At the vdW-DF-C09 level, ordered Ti2InSn2.5Ge0.5 [Cm] shows a density of states N(E) averaged over approximately EF ± 0.4 eV of 0.494 states/eV per atom. At the PET-OMAD-S (machine-learned potential) level, Sn5SiGe6 [P3m1] (-3% (0001) biaxial strain, out-of-plane dimension fixed) shows an E_strained − E_unstrained of 20.96 meV atom⁻¹ and an avg. in-plane stress (+ = tension) of -4.369 GPa. At the GGA-PBEsol level, ordered Mg0.2Zn0.4Hg0.4Te [Imm2] shows a ΔEf of -0.37 eV per atom. According to HSE, Ti5Fe3 [Cmmm] (remark: doubtful: it includes the strain energy of another functional's geometry) has a ΔEf of 0.22 eV per atom. According to HSE, Cs3Rb2AuBiSb [R3m] has a computed bandgap energy of 1.17 eV. At the SCAN level, ZrPt6Ag [P4/mmm] (-1.2% biaxial strain in the (001) plane) shows a computed bandgap energy of 0.00 eV. At the GGA-PBEsol level, Sn3Ge2Si7 [P3m1] ((11-20)-plane biaxial strain: +2%) shows an E_strained − E_unstrained of 8.552 meV atom⁻¹ and an avg. in-plane stress (+ = tension) of 2.850 GPa. At the HSE level, LaCuP [P63/mmc] shows a computed bandgap energy of 0.00 eV. According to GGA-PBEsol, ordered Cs0.5Rb0.5CaBi [P4mm] has a ρ_calc of 4.634 g cm⁻³, an avg. NN distance rNN of 3.420 Å, an a of 5.432 Å, a unit cell dimension c of 8.701 Å and a Ca-site bond length averaged over the 4 nearest neighbours of 3.208 Å. In the lab, unstrained ZnSe (F-43m) shows an electron mass of 0.17 m_e. At the HISS level, wurtzite ZnSe [P63mc] (-1.5% uniaxial deformation along [1-100]) shows an electron effective mass of 0.15 m_0. At the HSE level, trirutile Ta2VO6 (remark: not the ground state) shows a computed bandgap energy of 0.99 eV. At the HSE06+D3(BJ) level, C18H8N4Te2 [C2/m] shows a computed bandgap energy of 0.00 eV. At the PET-MAD-S 1.6 (machine-learned potential) level, CdSnZn2Te4 [I-4] shows a lowest Γ-point phonon frequency excluding acoustic modes (imaginary reported as negative) of 29.60 cm⁻¹. At the HSE level, Pb4Sn3Te7 [R3m] ((0001)-plane biaxial strain: -2.4%) shows a computed lowest direct band-gap energy E_dir of 0.575 eV. According to AM05, Y3PdIn5 [P-62m] (+1.5% [1-100] uniaxial strain, lateral dimensions fixed) has a density of states N(E) averaged over approximately EF ± 0.2 eV of 0.343 states/eV per atom. At the r²SCAN level, ordered GdTa0.5Nb0.5O4 [P2] shows a highest spin moment of any atom of 6.750 μ_B and a median optical transition energy of 8.830 eV.